DFT results

Q: What does SevenNet-0 (machine-learned potential) give for RbCsZn2P2 (P-3m1)?
A: The lowest optical phonon at the zone centre (negative if imaginary) is 43.22 cm⁻¹.

Task: estimate the DFT-PBEsol result for ZrTiO4 (C2) (-1.5% biaxial strain in the (001) plane).
Answer: lowest optical phonon at the zone centre (negative if imaginary) 82.09 cm⁻¹

Q: What does PET-OMat-S (machine-learned potential) give for zinc blende gallium nitride (+2.25% [111] uniaxial strain)?
A: The volume is 11.9 Å³ per atom.
As measured, unstrained GaN (P63mc) has a volume of 11.52 Å³/atom (diffraction).

Task: estimate the PET-OMAD-S (machine-learned potential) result for InGa4AlN6 (P3m1).
Answer: shear modulus (Hill average) 90.21 GPa, Young's modulus (Hill average) 229.9 GPa, elastic constant C11 296.0 GPa, elastic constant C12 115.6 GPa, elastic constant C13 89.03 GPa and elastic constant C33 350.8 GPa

Task: estimate the hybrid DFT (HSE06) result for Zn5S3Te2 (C2) (+3% uniaxial strain along [010]).
Answer: computed smallest direct gap 2.383 eV, energy relative to the unstrained cell 3.448 meV/atom and uniaxial stress, positive in tension 1.637 GPa

Task: estimate the DD-r2SCANH result for 2H-molybdenum ditelluride ((0001) in-plane biaxial strain of -1%).
Answer: computed band gap 1.15 eV
When unstrained MoTe2 (P63/mmc) is measured, the band gap is 1.0 eV (indirect, bulk).

Task: estimate the DFT (LDA) result for Zr2TiPt (P4/mmm) (lattice fixed to that of Zr2TiNi).
Answer: density of states within about 0.2 eV of the Fermi level 0.841 states/eV per atom and mean Fermi velocity 3.357 10⁵ m/s

Task: estimate the hybrid DFT (HSE06) result for TlLiZn3O4 (Cm) (lattice fixed to that of TlLiCd3O4) (remark: doubtful: a control may not isolate what it is meant to, or may not be quite as described).
Answer: computed smallest direct gap 3.100 eV

Q: What does DFT (r2SCAN) give for La4Au2Zn3Ag3 (Fmm2)?
A: The density of states within about 0.4 eV of the Fermi level is 0.707 states/eV per atom.

Q: What does DFT-PBEsol give for ScZr4Mg (Cmmm)?
A: The lowest optical phonon at the zone centre (negative if imaginary) is 31.84 cm⁻¹.

Q: What does DFT-PBEsol give for K2CrH5 (P4/mmm)?
A: The energy of formation is -0.13 eV per atom.

Q: What does AM05 give for La3SnO (Pm-3m)?
A: The Poisson's ratio (Hill average) is 0.277, the longitudinal speed of sound in a polycrystal is 4.184 km/s, the transverse speed of sound in a polycrystal is 2.322 km/s and the elastic Debye temperature is 263.8 K.